Simulation summary

Crystal & Space group & Functional & Compression modulus [GPa] & experimental value \\
\hline
BaO$_{6}$Se$_{2}$Zn & P2$_{1}$/c, #14 & DFT (r2SCAN) & 32 & - \\
Cu$_{2}$GaInS$_{4}$ & I$\bar{4}$2m, #121 & r2SCAN+rVV10 & 84 & - \\
Hf4BN3 & Pm-3m & DFT (r2SCAN) & 251 & - \\
α-AlNaO$_{2}$ & R$\bar{3}$m, #166 & r2SCAN+rVV10 & 154 & - \\
BaGeO$_{9}$Si$_{2}$Ti & Ama2, #40 & DFT (r2SCAN) & 115 & - \\
Hf$_{6}$O$_{35}$SeSr$_{24}$ & P1, #1 & DFT (r2SCAN) & 90 & - \\
SnTaSe2 & P-6m2 & r2SCAN+rVV10 & 71 & - \\
Ca$_{2}$OsSi$_{2}$ & C2/m, #12 & DFT (r2SCAN) & 70 & - \\
PbMgF6 & R-3 & DFT (r2SCAN) & 24 & - \\
Ir$_{4}$Ru & I4/m, #87 & DFT (r2SCAN) & 372 & - \\
AlCd$_{2}$CuSe$_{4}$ & I$\bar{4}$, #82 & r2SCAN+rVV10 & 63 & - \\
AsPSiZn & I2$_{1}$2$_{1}$2$_{1}$, #24 & DFT (r2SCAN) & 85 & - \\
SSb$_{3}$Zr$_{5}$ & P6$_{3}$/mcm, #193 & DFT (r2SCAN) & 123 & - \\
As$_{2}$BaCo$_{2}$O$_{8}$ & R$\bar{3}$, #148 & r2SCAN+U & 67 & - \\
Rh2O3(II)-type Fe$_{2}$O$_{3}$ & - & r2SCAN+U & 215 & Fe2O3 (corundum type (alpha), R-3c): bulk modulus 207 GPa (single crystal, single-crystal XRD compression) \\
Cu$_{2}$GaSc$_{6}$ & Immm, #71 & DFT (r2SCAN) & 75 & - \\
GeNbTe$_{6}$ & Pm, #6 & r2SCAN+D4 & 28 & - \\
Fe$_{3}$Ir$_{5}$ & Cmmm, #65 & DFT (r2SCAN) & 276 & - \\
Br$_{2}$Cl$_{2}$Si & C2/c, #15 & r2SCAN+rVV10 & 7 & - \\
CaCs$_{2}$F$_{4}$ & I4/mmm, #139 & r2SCAN+rVV10 & 42 & - \\
AlSe & R3m, #160 & DFT (r2SCAN) & 22 & - \\
B$_{6}$La$_{4}$O$_{15}$ & C2/c, #15 & DFT (LDA) & 167 & - \\
A15 Mo3Sn & Pm-3n & DFT (r2SCAN) & 231 & - \\
ikunolite (Bi4S3) & R-3m & r2SCAN+rVV10 & 37 & - \\
CoNi$_{7}$O$_{48}$Ta$_{16}$ & C2/m, #12 & r2SCAN+U & 210 & - \\
B$_{5}$Ca$_{3}$La$_{3}$O$_{15}$ & P6$_{3}$mc, #186 & DFT (r2SCAN) & 121 & - \\
Hg$_{2}$Mo$_{2}$O$_{7}$ & P2/c, #13 & DFT (r2SCAN) & 56 & - \\
Fe$_{8}$MnTa$_{3}$ & R3m, #160 & DFT (r2SCAN) & 188 & - \\
Mo$_{3}$Nb$_{4}$W$_{2}$ & P$\bar{3}$m1, #164 & DFT (r2SCAN) & 239 & - \\
As$_{4}$Rb$_{2}$Zn$_{5}$ & Cmcm, #63 & DFT (r2SCAN) & 51 & - \\
Mo$_{3}$O$_{36}$ReSc$_{17}$ & P1, #1 & DFT (r2SCAN) & 187 & - \\
triclinic AgSi$_{29}$N$_{40}$ & P1, No. 1 & DFT (r2SCAN) & 234 & - \\